Calculated properties

Crystal, Space group, System, Theory, Result, expt.
Na2H6SeSO10, P1, "neutral missing sodium atom (site 1 of 2), supercell size: 40 atoms", LDA, computed largest eigenvalue gap in the neighborhood of the Fermi level 3.859 eV; computed gap between the highest occupied and lowest unoccupied levels 0.000 eV, -
Zn2Sc3GaO8, R-3m, -, GGA-PBE, polycrystalline longitudinal elastic wave velocity v_l 7.274 km/s; polycrystalline transverse sound velocity 3.918 km/s; Debye temperature derived from elastic moduli 571.5 K, -
AlNiRuTa, P4mm, "(110) slab, thickness t = 10.7 Å", GGA-PBE, density of states N(E) averaged over approximately E_F ± 0.2 eV 0.874 states/eV per atom, -
dhcp K, -, "(10-10) slab, thickness t = 12.2 Å", GGA-PBE, computed band gap 0.0 eV, "bulk K (Im-3m): band gap 0 eV (a metal, no gap)"